DFT results

Ni3B (Pnma) was studied in PET-OMat-S (machine-learned potential), where its volume equals 9 Å³/atom. In experiments on Ni3B (Pnma), the volume is 9.48 Å³/atom (293 K, diffraction).
Ga$_{6}$P$_{5}$As (P3m1, #156) was studied in PBEsol, where its energy of formation equals -0.4 eV/atom.
Within PBEsol, Co$_{2}$RhRu (Cmmm, #65) is found to have a net moment of 0.5 μB/atom.
double hexagonal close-packed elemental iron was studied in PBEsol (remark: doubtful), where its density equals 9.428 g/cm³, its mean distance to the nearest neighbour equals 2.394 Å, its lattice constant a equals 2.416 Å, its lattice constant c equals 7.780 Å and its mean distance from the Fe site to its 12 nearest neighbours equals 2.405 Å. As measured, Fe (bc cubic, Im-3m) has a density of 7.86 g/cm³ (293 K).
AlYAs$_{2}$ (P4/mmm, #123) was studied in PBEsol, where its energy of formation equals -0.7 eV/atom.
Within rev-vdW-DF2, MgSnSSe (P$\bar{6}$m2, #187) (at 4 gigapascals) is found to have a lattice constant a of 3.739 Å, a lattice constant c of 14.71 Å, a density of 4.737 g/cm³, a mean distance to the nearest neighbour of 2.559 Å and a mean distance from the Mg site to its 3 nearest neighbours of 2.455 Å.
RhRuBr$_{6}$ (P$\bar{3}$1m, #162) was studied in r²SCAN+rVV10, where its largest spin moment on one atom equals 0.833 μB.
Within r²SCAN+rVV10, orthorhombic germanium(II) sulfide is found to have a lattice constant a of 10.61 Å, a lattice constant b of 3.608 Å, a lattice constant c of 4.425 Å, a density of 4.107 g/cm³ and a mean distance to the nearest neighbour of 2.424 Å. In experiments on GeS (Pnma), a = 10.47, b = 3.64, c = 4.3 Å (295 K, on the paper's own axes) and the density is 4.2 g/cm³ (orthorhombic, B16 type).
Zn$_{3}$O$_{2}$Se (P$\bar{6}$m2, #187) (at 5 gigapascals) was studied in PET-OMat-S (machine-learned potential), where its volume equals 15 Å³/atom.
MgPbS$_{2}$ (I4/mcm, #140) was studied in PBE, where its volume equals 22 Å³/atom.
InPdAu$_{2}$ (P4/mmm, #123) (ε$_{biax}$ = -2% in the (001) plane) was studied in PBEsol, where its volume equals 17 Å³/atom.
Within PBE0@PBE, SiZrO$_{4}$ (I$\bar{4}$m2, #119) is found to have a theoretical band gap of 6.0 eV. Measurements on SiZrO4 (amorphous) find a band gap of 6.0 eV.